First-principles data

Ce2ZrO6 (10-10) surface [P-3m1], 6.6 Å film
functional: GGA-PBE
electron affinity: 3.80 eV

GaS, Zn_Ga in a sheet, 1 in 18
functional: PBE0@PBE
remark: doubtful
electron affinity: 5.37 eV

AsI3 [P-31m], 2D form, 3 layers
functional: DFT-LDA
electron affinity: 4.37 eV

AlN [F-43m], (110) surface, 9.3 Å film
functional: MS2
electron affinity: 2.80 eV
experiment: AlN (wurtzite, P63mc): electron affinity = 1.9 eV (298 K)

orthorhombic tridymite (SiO2) [C222_1], (110)-oriented surface, 13.2 Å film
functional: PBE+D3
electron affinity: 5.04 eV
experiment: SiO2 (amorphous): electron affinity = 0.9 eV (298 K)

NiBr2 [R-3m], 2D form, 3 layers
functional: r2SCAN+rVV10
electron affinity: 4.89 eV

MgCdSe2 (11-20) surface [R3m], 6.5 Å film
functional: r²SCAN
electron affinity: 3.60 eV

YNbO4 [P21], (100) surface, 10.4 Å film
functional: GGA-PBE
electron affinity: 3.90 eV

CdZnSeTe (11-20) surface [R3m], 4.3 Å film
functional: r²SCAN
electron affinity: 3.32 eV

α-GeSe [Pnma], sheet, 2 layers
functional: rev-vdW-DF2
electron affinity: 3.70 eV
experiment: GeSe (Pnma): electron affinity = 4.27 eV (ionisation energy less the band gap)

ceria (CeO2), (111)-oriented surface, 12.5 Å film
functional: HSE
electron affinity: 3.71 eV
experiment: CeO2 (Fm-3m): electron affinity = 4 eV (from conduction band minimum versus vacuum)

In4TeS3, 2D form
functional: r2SCAN+D3(BJ)
remark: doubtful
electron affinity: 4.20 eV

CuPt-ordered InGaP2 (11-20) surface, 6.0 Å film
functional: HSE06@PBE
electron affinity: 4.59 eV

NbNO [I41md], (110) surface, 5.6 Å film
functional: GGA-PBE
electron affinity: 4.49 eV

YInAl2N4 (11-20) surface [R3m], 7.8 Å film
functional: GGA-PBE
electron affinity: 2.94 eV

NaTaO3 (11-20) surface [R3c], 8.2 Å film
functional: PBE0@PBE
electron affinity: 2.70 eV

Sn2GeSeTe2 (11-20) surface [P3m1], 6.4 Å film
functional: GGA-PBEsol
electron affinity: 4.23 eV

InGaNSb (11-20) surface [P3m1], 5.8 Å film
functional: RPBE+D3
electron affinity: 4.35 eV

hexagonal La2O3 (0001) surface, 6.0 Å film
functional: HSE06@PBE
electron affinity: 1.26 eV
experiment: La2O3 (P-3m1): electron affinity = 1.9 eV

HfZrO4 (010) surface [P2_1/m], 3.6 Å film
functional: HSE
electron affinity: 1.84 eV

InAlN2 (010) surface [Cm], 5.0 Å film
functional: HSE06@PBE
electron affinity: 4.16 eV

MgO [Fm-3m], (110) surface, 4.5 Å film
functional: PBE0@PBE
electron affinity: 2.53 eV
experiment: MgO (Fm-3m): electron affinity = 0.85 eV

BaGa2As2 [P21/c], (010) surface, 15.2 Å film
functional: PBE0@PBE
electron affinity: 3.09 eV

Li3Cl2I (100) surface [I4/mmm], 3.9 Å film
functional: GGA-PBEsol
electron affinity: 1.92 eV